compound, symmetry, system, method, remark, result, observed
tetragonal Ba3In2O6, I4/mmm, -, PBEsol, -, computed lowest direct band-gap energy E_dir 1.498 eV, -
LaNbO3, Pm-3m, -, vdW-DF-cx, without LO-TO splitting, highest optical phonon frequency at Γ 674 cm^-1, -
tetragonal ordered Mg0.5Cd0.5S, P4/mmm, -, PET-MAD-S 1.6 (machine-learned potential), -, minimum optical phonon frequency ω_min at the Γ point (imaginary modes negative) 89.77 cm^-1, -
Fe13Co3, P4/mmm, "+3% biaxial strain in the (001) plane, other dimensions held", EAM (force field), -, elastic strain energy 23.66 meV atom⁻¹; average in-plane stress (tensile positive) 10.26 GPa, -
tetragonal BiSbTl2, P4/mmm, -, PBE+D3(BJ), -, density ρ 10.39 g/cm^3; mean NN distance 3.345 Å; unit-cell parameter a 4.730 Å; lattice parameter c 5.282 Å; mean distance between the thallium site and the 12 closest atoms 3.478 Å, -
matlockite-type BrFSr, P4/nmm, +5.4% shear deformation between [001] and [110], LDA, -, orientationally averaged effective hole mass (harmonic average) 1.118 m_0; elastic strain energy 6.123 meV atom⁻¹; shear stress 1.800 GPa, -
K2CoI4, P21/m, +1.6% biaxial strain in the (001) plane, optB88-vdW, -, maximum local spin moment 2.332 μ_B, -
monoclinic AsCu6S8Sb, Pm, -, PET-OMAD-S (machine-learned potential), -, average volume per atom 18.3 Å³ per atom, -
EuSrO2, Pm, -, r²SCAN, -, electronic DOS in a window of about ±0.4 eV centered on the Fermi energy 0.429 states/eV per atom; spin polarisation in the vicinity of the Fermi level 81.56 %; maximum local spin moment 6.667 μ_B, -
C15 Ni2Zr, -, -, PET-OMat-S (machine-learned potential), -, average volume per atom 14.0 Å³ per atom, volume = 13.78 Å³/atom (diffraction)
orthorhombic Fe2MnPd7Pt2, Pmm2, constrained to the MnFe2Pt2Ni7 lattice, PBE, -, electronic DOS in a window of about ±0.4 eV centered on the Fermi energy 0.865 states/eV per atom; spin polarisation in the vicinity of the Fermi level -20.31 %; maximum local spin moment 3.422 μ_B, -
cubic perovskite BaMoO3, Pm-3m, -, r2SCAN+rVV10, -, average volume per atom 13.1 Å³ per atom, -
rock salt PbSe, -, +1.6% [110] uniaxial strain, PET-MAD-S 1.6 (machine-learned potential), without LO-TO splitting, highest optical phonon frequency at Γ 46 cm^-1, "unstrained PbSe (NaCl type, Fm-3m): zone-centre TO phonon = 44 cm⁻¹ (77 K)"
monoclinic F6InNa3, P21/c, -, PBE, -, E_form -2.79 eV/atom, -
trigonal Ge3S2Se, P-3m1, -, PBE0, "doubtful: the step to a band edge, which was taken from another method's bands, may not hold here", computed band gap Eg 0.29 eV, -
monoclinic LiPSe2, Cc, biaxially strained by +0.8% in the (100) plane, PBE, -, computed lowest direct band-gap energy E_dir 1.037 eV, -
Mg2AsBr, R3m, at 4 GPa, vdW-DF-cx, -, average volume per atom 25.8 Å³ per atom, -
monoclinic B3CoNi2, C2/m, -, MACE-MPA-0 (machine-learned potential), without LO-TO splitting, highest optical phonon frequency at Γ 726 cm^-1, -
GeSi7, R3m, +2% biaxial strain in the (0001) plane, LDA, -, orientationally averaged effective hole mass (harmonic average) 0.215 m_0; elastic strain energy 10.82 meV atom⁻¹; average in-plane stress (tensile positive) 4.133 GPa, -
Li3Co4SnO8, C2/m, -, PBE+U, -, maximum local spin moment 2.950 μ_B, -
Ge2SiC, P-4m2, -1% biaxial strain in the (001) plane, r²SCAN, -, electronic DOS in a window of about ±0.2 eV centered on the Fermi energy 0.053 states/eV per atom, -
BaAl4, I4/mmm, +0.75% uniaxial strain along [001], PBEsol, -, average volume per atom 23.0 Å³ per atom, -
rhombohedral GeSc2Se2Te2, R3m, biaxially strained by +3% in the (0001) plane, LDA, -, electronic DOS in a window of about ±0.2 eV centered on the Fermi energy 0.283 states/eV per atom, -
rhombohedral ordered PbZr0.5Hf0.5O3, R3m, -0.8% [0001] uniaxial strain, LDA, -, orientationally averaged effective hole mass (harmonic average) 0.699 m_0; elastic strain energy 0.447 meV atom⁻¹; σ_uniaxial (tensile > 0) -1.300 GPa, -